DFT results

Compound  Symmetry  System  Theory  Remark  Result  measured
RhCuAl2  P4/mmm  with the lattice vectors of NiCuAl2  AM05  -  DOS near EF (about ±0.2 eV) 0.271 states/eV per atom; mean Fermi velocity ⟨vF⟩ 7.445 10⁵ m/s  -
filled skutterudite LaFe4Sb12  -  under biaxial strain of +0.75% in the (111) plane  DFT (PBEsol)  -  unit-cell parameter a 9.088 Å; ρ 8.069 g/cm^3; average nearest-neighbor distance 2.573 Å; minimum first-shell distance around Fe 2.521 Å; longest Fe bond length in the first coordination shell 2.529 Å; out-of-plane strain normal to (111) -0.583 %  unstrained LaFe4Sb12 (Im-3): a = 9.139 Å
MoWO6  P4mm  -  DFT (LDA)  doubtful: it includes the strain energy of another functional's geometry  ΔEf -2.39 eV/atom  -
CuPt-ordered InGaSb2  R3m  -  DFT (LDA)  -  DOS near EF (about ±0.2 eV) 0.022 states/eV per atom  -
CaHfNi2C2  P-4m2  under biaxial strain of -3% in the (001) plane  DFT (LDA)  -  volume per atom 13.0 Å³ per atom  -
Pb2SnTiO6  P4/mmm  -  DFT (PBEsol)  -  c13 112.6 GPa; c33 293.1 GPa; c44 87.91 GPa  -
GaBNSb  Pmm2  at 1.5 GPa  rev-vdW-DF2  -  unit-cell parameter a 2.681 Å; cell length b 3.148 Å; unit cell dimension c 7.720 Å; ρ 5.513 g/cm^3; average nearest-neighbor distance 1.917 Å; minimum first-shell distance around Sb 2.528 Å  -
YAlBN3  P3m1  -  r²SCAN+rVV10  -  lowest optical phonon frequency at Γ (imaginary shown as negative) -232.7 cm⁻¹  -
InI  -  two-dimensional (2D) nanosheet  TPSS  -  VBM depth below vacuum 4.66 eV  -
Ge7Si  Pmm2  under biaxial strain of +3% in the (100) plane  DFT (LDA)  without LO-TO splitting  highest optical phonon frequency at Γ 365 cm⁻¹  -
MoReTe4  P-6m2  -  rev-vdW-DF2  -  DOS near EF (about ±0.2 eV) 0.639 states/eV per atom  -
CuInCl4  P2/m  at 4 GPa  B3LYP  -  calculated min. direct gap 2.526 eV  -